Calculated properties

crystal & symmetry & system & experimental value & method & total magnetic moment per atom [Bohr magnetons per atom] \\
\hline
bcc Fe & Im-3m & started as bcc & saturation moment per atom = 2.2 μB (bcc) & TPSS & 2.3 \\